First-principles data

Task: estimate the HSE06@PBE result for Mg4SSeTe2 (Pm) (at 1.5 GPa).
Answer: calculated smallest direct gap 2.755 eV

Task: estimate the GW (G0W0@PBEsol) result for zinc-blende SiGe (F-43m) (at 2 GPa).
Answer: calculated smallest direct gap 3.086 eV

Task: estimate the GFN1-xTB (tight binding) result for a 2D slab of MoWS3Se.
Answer: calculated smallest direct gap 1.724 eV

Experimentally, unstrained MgSc2Se4 (Fd-3m) has a band gap of 2.3 eV (powder, optical absorption).
Task: estimate the GGA-PBE result for MgSc2Se4 (Fd-3m) (on the lattice of MgSc2S4).
Answer: calculated smallest direct gap 0.720 eV

Task: estimate the AM05 result for Cs2PtC2 (P-3m1).
Answer: calculated smallest direct gap 1.222 eV

Q: What does DFT-LDA give for ZrGeO4 (Cmmm) (+1% uniaxial strain along [100])?
A: The calculated smallest direct gap is 1.254 eV.

Q: What does GGA-PBEsol give for NaYGe2O6 (P4/mmm) (at 4 GPa)?
A: The calculated smallest direct gap is 2.337 eV.

Q: What does GGA-PBE give for KAlMo2O8 (P-3m1) (+2.4% biaxial strain in the (0001) plane, other dimensions held)?
A: The calculated smallest direct gap is 3.849 eV.

Task: estimate the GGA-PBE result for ScPb2TaO6 (Amm2) (+3% biaxial strain in the (100) plane).
Answer: calculated smallest direct gap 2.832 eV

Task: estimate the GW (G0W0@PBE) result for antifluorite Na2Te (+2.4% uniaxial strain along [111], other dimensions held).
Answer: calculated smallest direct gap 3.256 eV

Task: estimate the LAK result for GaAlAsP (Cm).
Answer: calculated smallest direct gap 2.441 eV

Task: estimate the PBE0 result for CSiO4 (F-43m).
Answer: calculated smallest direct gap 9.018 eV

Task: estimate the GGA-PBEsol result for InPO4 (P3121) (+4.5% shear strain between [1-100] and [11-20]).
Answer: calculated smallest direct gap 3.238 eV

Q: What does GW (G0W0@PBE) give for In2GaAlO6 (P-6m2) (+3.6% biaxial strain in the (0001) plane)?
A: The calculated smallest direct gap is 3.336 eV.

In the lab, BN (hexagonal layered, P63/mmc) shows a smallest direct gap of 6.36 eV (film, 300 K, photocurrent excitation spectroscopy).
Q: What does GFN1-xTB (tight binding) give for h-BN (P63/mmc) (-1.5% biaxial strain in the (0001) plane)?
A: The calculated smallest direct gap is 3.487 eV.

Q: What does HSE06@PBE give for K2Se3 (Cmc2_1)?
A: The calculated smallest direct gap is 1.397 eV.

As measured, SnSe2 (P-3m1) has a smallest direct gap of 1.62 eV (optical measurement).
Q: What does PBE+D3(BJ) give for 1T-SnSe2?
A: The calculated smallest direct gap is 0.804 eV.

Task: estimate the GW (G0W0@PBE) result for Ca2ZrTiO6 (Fm-3m).
Answer: calculated smallest direct gap 4.091 eV

When In0.5Ga0.5N (alloy, wurtzite, P63mc) is measured, the band gap is 1.75 eV (film, 295 K, optical absorption).
Q: What does HSE06@PBE give for ordered In0.5Ga0.5N (R-3m)?
A: The calculated smallest direct gap is 1.472 eV.

Q: What does GGA-PBE give for SrIn2SbP (P6_3mc) (+1.5% uniaxial strain along [0001])?
A: The calculated smallest direct gap is 0.285 eV.

Task: estimate the HSE06@PBE result for MgZn5Se6 (P3m1) (+1.6% biaxial strain in the (10-10) plane, other dimensions held).
Answer: calculated smallest direct gap 2.427 eV

Task: estimate the r²SCAN result for Ca2In2O5 (Ima2).
Answer: calculated smallest direct gap 1.521 eV

Q: What does HSE03 give for ScInBi2O6 (R3)?
A: The calculated smallest direct gap is 4.181 eV.

Q: What does r²SCAN give for CaBaHfZrO6 (Pm) (+3% uniaxial strain along [100], other dimensions held)?
A: The calculated smallest direct gap is 4.245 eV.

Experimentally, BaSrTi2O6 (alloy, Pm-3m) has a smallest direct gap of 3.96 eV (film, optical transmittance).
Task: estimate the GLLB-SC result for BaSrTi2O6 (P4/mmm) (+1.2% biaxial strain in the (100) plane).
Answer: calculated smallest direct gap 3.961 eV

Q: What does r²SCAN give for a sheet of BeSiCTe?
A: The calculated smallest direct gap is 1.722 eV.

Q: What does GGA-PBEsol give for InVO4 (I4_1/a) (on the lattice of LuVO4)?
A: The calculated smallest direct gap is 1.670 eV.

Task: estimate the HSE06@PBE result for ordered CdSe0.75Te0.25 (Cm) (+1.12% shear strain between [010] and [100]).
Answer: calculated smallest direct gap 1.045 eV

Q: What does HSEsol give for ordered InP0.5As0.5 (P3m1) (+3% biaxial strain in the (0001) plane)?
A: The calculated smallest direct gap is 0.359 eV.

Q: What does DFT-LDA give for a 2D slab of SnSb2Te4 (+1.6% biaxial strain in its plane)?
A: The calculated smallest direct gap is 0.770 eV.

Task: estimate the GGA-PBE result for Sc2InHf2N5 (R-3m) (at 3 GPa).
Answer: calculated smallest direct gap 0.839 eV

Q: What does GGA-PBEsol give for ordered Cd0.5Zn0.5S (P3m1)?
A: The calculated smallest direct gap is 1.224 eV.